First-principles data

HSE12s gives NiPd2PtGe4 [Pm, #6] a density of states within about 0.2 eV of the Fermi energy of 0.223 states/eV per atom. GW (G0W0@r2SCAN) predicts that WLa6O12 [R-3, #148] has a calculated lowest direct band-gap energy E_dir of 5.036 eV. HSE06 hybrid DFT gives In2AlSb3 [Imm2, #44] (+1% uniaxial strain along [100]) a density of states within about 0.4 eV of the Fermi energy of 0.287 states/eV per atom. PET-OMat-S (machine-learned potential) predicts that Ti3Co5 [P4/mmm] has a bulk modulus B of 157 GPa. DFT-LDA predicts that Mn3Sn [P63/mmc] (at 2 GPa) has a total magnetic moment per atom of 1.07 Bohr magnetons per atom. MACE-MPA-0 (machine-learned potential) predicts that Ti2SSe3 [Pmm2] (remark: doubtful: it includes the strain energy of another functional's geometry) has a ΔE_f of -1.05 eV per atom. vdW-DF predicts that gittinsite (ZrCaSi2O7) has a calculated band gap E_g of 4.78 eV. WC gives CuThPO [P4/nmm, #129] a calculated band gap E_g of 0.00 eV. r2SCAN+D3(BJ) predicts that BiInS [C2/m, #12] has a ΔE_f of -0.46 eV per atom. DFT (PBEsol) predicts that Ti2SiGe [C2/m, #12] (+1% biaxial strain in the (100) plane) has a calculated band gap E_g of 0.00 eV. r2SCAN+rVV10 predicts that CdMn3O4 [Pmmm, #47] (on the lattice of Mg3CdO4) has a total magnetic moment per atom of 1.88 Bohr magnetons per atom. DFT-LDA predicts that AgCrZr2 [P4/mmm, #123] has a ΔE_f of 0.01 eV per atom. SevenNet-l3i5 (machine-learned potential) predicts that Pt2VZrSe8 [P2/m, #10] (remark: doubtful: it includes the strain energy of another functional's geometry) has a ΔE_f of -0.62 eV per atom. r2SCAN meta-GGA predicts that PdPt4CrP [P4/mmm, #123] has a calculated band gap E_g of 0.00 eV. rVV10 predicts that C18H10F3NO6S4 [P-1] (at 3 GPa) has a calculated band gap E_g of 0.87 eV. EAM (force field) predicts that Al5TaTi4 [P4/mmm, #123] (remark: doubtful: it relaxed to a cell whose proportions differ from the given one's by over 8%) has a mean atomic volume of 17.5 Å³/atom. r2SCAN meta-GGA predicts that Y2Pt5Si2 [P4/mmm] (remark: without LO-TO splitting) has a highest optical phonon frequency at Γ of 444 cm⁻¹. r2SCAN meta-GGA gives Ti [Fm-3m] an elastic constant C44 of 66.38 GPa, a Poisson's ratio (Voigt–Reuss–Hill average) of 0.345, a longitudinal sound velocity v_l (polycrystalline) of 6.027 km s⁻¹, a speed of sound (shear waves, polycrystal) of 2.934 km s⁻¹ and a θ_D from elastic constants of 379.1 K. Measurements on Ti (P63/mmc) find a longitudinal speed of sound of 6.263 km/s. Measurements on Ti (hcp, P63/mmc) find a Poisson's ratio of 0.34 and a transverse speed of sound of 3092 m/s (polycrystal). Measurements on Ti (phase not stated) find a Debye temperature of 420 K (calorimetric, from low-temperature heat capacity). HSE03 gives C10H4N4S4 [P2_1/c, #14] a calculated band gap E_g of 2.05 eV. Experimentally, C10H4N4S4 (P21/c) has an optical gap of 2.61 eV (powder, diffuse reflectance). DFT (PBEsol) gives UCaBa2O6 [Fm-3m, #225] a mean atomic volume of 16.1 Å³/atom. r2SCAN meta-GGA gives Zn5HgS5Se [P3m1, #156] (-2.4% uniaxial strain along [0001]) a mean atomic volume of 20.9 Å³/atom. HSE06 hybrid DFT predicts that CuV2Se4 [C2/m] has a mean atomic volume of 17.8 Å³/atom. DFT (PBEsol) predicts that AlCuNd [P-62m, #189] has a density of states within about 0.2 eV of the Fermi energy of 2.039 states/eV per atom, a spin polarization ratio near the Fermi energy of 76.60 % and a largest local spin magnetic moment μ_spin of 3.041 μ_B. PBEsol+DMFT predicts that NiSiP2 [P-4m2, #115] (P-4m2 order) has a largest persistent d-electron local moment in the paramagnet of 0.075 μ_B, a largest instantaneous d-shell moment m_inst of 1.020 μ_B and a mass enhancement m*/m of 1.232.